HSE06@PBE predicts that Ca$_{3}$WO$_{6}$ (space group P2$_{1}$/c) (+1.6% equibiaxial strain in (001)) has a calculated smallest valence-to-conduction band gap at the same k-point of 5.045 eV. PBE0+D4+SOC gives S (space group P3121) a calculated smallest valence-to-conduction band gap at the same k-point of 4.067 eV. optB88-vdW gives WMoTe4 (space group P-6m2) a calculated smallest valence-to-conduction band gap at the same k-point of 0.818 eV. HSE06@PBE predicts that Mg$_{2}$SiO$_{4}$ (space group P$\bar{3}$m1) (initial symmetry P$\bar{3}$m1) has a calculated smallest valence-to-conduction band gap at the same k-point of 6.709 eV. Measurements on Mg2SiO4 (Pnma) find an optical gap of 8.4 eV (optical absorption and reflectivity).